Simulation summary

| compound | space group | system | observed | functional | remark | result |
|---|---|---|---|---|---|---|
| Pt3Hf5 | P-4m2, No. 115 | +2% [001] uniaxial strain | - | DFT-PBEsol | - | calculated band-gap energy 0.0 eV |
| Cr2GaC | C2/m | - | - | DFT-r2SCAN | without LO-TO splitting | highest optical phonon frequency at Γ 610 cm^-1 |
| Ag4Zn2Si2Se3S5 | P1 | +3% uniaxial strain along [100] | - | DFT-r2SCAN | - | maximum first-shell bond length around silver 2.761 Å; average transverse strain -0.994 % |
| ordered Mg0.5Cd0.25Hg0.25S0.5Se0.5 | Pmm2, No. 25 | +3% isotropic strain within the (010) plane | - | DD-r2SCANH+SOC | - | calculated direct band gap 2.442 eV |
| Hg3ZnSTe3 | R3m | +2.4% biaxial strain in the (11-20) plane, other dimensions held | - | DFT-r2SCAN | - | E_strained − E_unstrained 10.44 meV/atom; average of the two in-plane principal stresses (tension taken as positive) 2.123 GPa |
| Pb2AuNi | P-3m1, No. 164 | -2.4% isotropic strain within the (10-10) plane | - | DFT-PBEsol | without LO-TO splitting | highest optical phonon frequency at Γ 230 cm^-1 |
| AlCsSeS | Ama2, No. 40 | +1% [001] uniaxial strain | - | DFT-r2SCAN | - | maximum first-shell bond length around cesium 4.363 Å; average transverse strain -0.257 % |
| AuAgNa2Te2 | P-6m2, No. 187 | - | - | DFT-PBEsol | - | formation energy per atom -0.5 eV atom⁻¹ |
| InZnRh2 | P4/mmm, No. 123 | -2% isotropic strain within the (110) plane | - | DFT-PBEsol | - | atomic volume 14 Å³ per atom |
| ordered Mg0.5Cd0.25Zn0.25Te | R3m, No. 160 | - | - | DFT-PBEsol | - | conduction-band effective mass 0.11 m_e |
| In3GaPSb3 | Pm | - | - | SevenNet-l3i5 (machine-learned potential) | - | incompressibility 41 GPa |
| MoSi2-type PdTi2 | I4/mmm, No. 139 | -0.75% [100] uniaxial strain | unstrained PdTi2 (I4/mmm): volume 16.00 Å³/atom (diffraction) | DFT (LDA) | - | atomic volume 15 Å³ per atom |
| Ba2SH2 | P-3m1, No. 164 | - | - | r2SCANh | - | calculated band-gap energy 3.0 eV |
| ordered Hf0.5Zr0.5TiAs | I4mm, No. 107 | 5 GPa | - | DFT-PBEsol | - | lowest zone-center optical phonon frequency (negative if imaginary) 109.9 cm^-1 |
| MgZn2S3 | P3m1 | +1% biaxial strain in the (0001) plane | - | DFT (LDA) | - | calculated band-gap energy 2.4 eV |
| Ga2CuPd | Fm-3m, No. 225 | - | - | DFT-r2SCAN | without LO-TO splitting | highest optical phonon frequency at Γ 161 cm^-1 |
| SnCoMg2 | P6_3/mmc, No. 194 | +1% [11-20] uniaxial strain | - | r2SCAN+rVV10 | - | electronic density of states near the Fermi level (within about 0.2 eV) 0.560 states/eV per atom; E_strained − E_unstrained 0.827 meV/atom; σ (uniaxial, tension positive) 1.296 GPa |
| HgSrAsH | P3m1, No. 156 | - | - | revTPSS | - | atomic volume 21 Å³ per atom |
| MoMnTa8 | P-1, No. 2 | - | - | AM05 | doubtful: it includes the strain energy of another functional's geometry | E_mix (ref. Ta4Mo and Ta4Mn, both I4/m) 6.282 meV/atom |
| Ba2GeSe4 | P2_1/m, No. 11 | - | - | DFT-r2SCAN | without LO-TO splitting | highest optical phonon frequency at Γ 289 cm^-1 |
| Be2Si2PBi3 | C2, No. 5 | - | - | rVV10 | doubtful: it includes the strain energy of another functional's geometry | formation energy per atom 0.2 eV atom⁻¹ |
| K2LaYO4 | P2/m | +1.12% shear strain between [010] and [001] | - | r2SCAN+D3(BJ) | - | static k value 15 |
| ordered Mg0.5Hg0.5S | I-42d, No. 122 | - | - | DFT-PBEsol | - | conduction-band effective mass 0.17 m_e |
| CuHg7 | Fmmm, No. 69 | - | - | SCAN+rVV10 | - | calculated band-gap energy 0.0 eV |